Simulation summary

- AuAl [C2/m], (510) surface: r2SCAN meta-GGA vacuum work function 4.65 eV
- Pt4Y3 [R-3], (10-10) face: r2SCAN meta-GGA vacuum work function 3.28 eV
- TaTi4C5 [I4/m], (0 0 1) face: r2SCAN meta-GGA vacuum work function 4.08 eV
- 2H-niobium(IV) selenide, (0001) face: r²SCAN+rVV10 vacuum work function 5.63 eV; vs experiment: NbSe2 (P63/mmc): work function 5.9 eV